Pb2YSbO6 [Fm-3m] / evGW0@r2SCAN / theoretical smallest direct gap 2.807 eV / median energy of the optical transitions 6.285 eV
Pb3Cd2S2Te3 [Cm] / GW (G0W0@r2SCAN) / theoretical smallest direct gap 1.386 eV
Hg2 Pb3 S6 Sn1 [P3m1, #156] / N12-SX / theoretical smallest direct gap 0.893 eV
Se [Pnnm] / GW (G0W0@r2SCAN) / theoretical smallest direct gap 2.462 eV; vs experiment: Se (P3221): smallest direct gap = 1.95 eV (at an unstated temperature)
C2H8ClN5O [P-1] / B3PW91 / theoretical smallest direct gap 6.309 eV
4H-ZnS [P63mc], +5.4% shear strain between [0001] and [1-100] / HSE06 / theoretical smallest direct gap 3.217 eV / energy relative to the unstrained cell 5.393 meV/atom / shear stress 1.591 GPa; vs experiment: unstrained ZnS (4H, P63mc): band gap = 3.85 eV
ordered Sn$_{2}$PbS$_{0.5}$Te$_{2.5}$ [P3m1, #156] / r2SCAN / theoretical smallest direct gap 0.399 eV
Fr1 Rb2 Ta1 Te4 [I$\bar{4}$2m, #121] / DSH / theoretical smallest direct gap 2.788 eV
Mg1 Te6 Zn5 [P3m1, #156] / MN15 / theoretical smallest direct gap 3.286 eV
S1 Sb2 Te2 [P2/m, #10], +2% [010] uniaxial strain, lateral dimensions fixed / PBEsol+D3 (remark: doubtful: the gap is so narrow that the bands may be crossed or inverted) / theoretical smallest direct gap 0.254 eV
C$_{6}$H$_{14}$N$_{2}$Te$_{10}$ [P$\bar{1}$, #2] / HSE06+D3(BJ) / theoretical smallest direct gap 1.850 eV / shear modulus (Hill average) 8.98 GPa / Young's modulus (Hill average) 22.59 GPa / Poisson's ratio (Hill average) 0.258
ordered GaSe$_{0.25}$S$_{0.75}$ [Cm, #8] / HSE06+D3(BJ) / theoretical smallest direct gap 2.211 eV